When the (110) surface of Fe₂PtPd [Pmmm] (8.7 Å thick layer) is calculated with MACE-MPA-0 (machine-learned potential), the surface energy is 1.65 J/m².
When the (100) surface of TiNiGe [Pnma] (9.3 Å thick layer) is calculated with PBEsol, the surface energy is 2.53 J/m².
When Hg substituting for Li in ferroelectric LiTaO3 [R3c] (1 in 14) is calculated with r2SCAN, the net spin moment of the cell is 1 μB.
When alpha-NaAlO2 [R-3m] is calculated with PBE, the volume is 9.8 Å³ per atom.
We ran rev-vdW-DF2 on the (110) surface of Sn3Si [I-42d] (5.6 Å film) and found that its work function is 4.31 eV.
When a neutral Te vacancy in tetradymite-type Sb2SeTe2 [R-3m] (35-atom cell) is calculated with PBE+D3(BJ), the calculated gap between filled and empty levels is 0.170 eV.
Measurements on AgTlSe2 (P-31m) find a volume of 28.01 Å³/atom (diffraction). We ran PET-OMat-S (machine-learned potential) on AgTlSe₂ [R3m] and found that its volume is 30.4 Å³ per atom.
We ran PBEsol on the (110) surface of FeAl [Pm-3m] (6.2 Å thick layer) and found that its surface energy is 2.39 J/m².
We ran LDA on the (110) surface of WAs [I41md] (3.5 Å film) and found that its calculated band gap is 0.00 eV.
We ran PET-OMat-S (machine-learned potential) on a neutral Sb-site vacancy (V_{Sb}) (site 1 of 2) in a sheet of GeSb₂Te₄ (28-site supercell, all Δμ = 0 relative to the elemental phases) and found that its formation energy is 0.59 eV.
When the (001) surface of C11b WSi₂ (7.8 Å thick layer) is calculated with PBE (remark: doubtful: it includes the strain energy of another functional's geometry), the surface energy is 2.45 J/m².
When undoped GeO2 (rutile, P42/mnm) is measured, the band gap is 4.68 eV. When a neutral O-site vacancy (V_{O}) in tetragonal GeO₂ (24-site supercell) is calculated with HSE06@PBE, the calculated widest gap near the Fermi level is 2.203 eV and the calculated gap between filled and empty levels is 2.203 eV.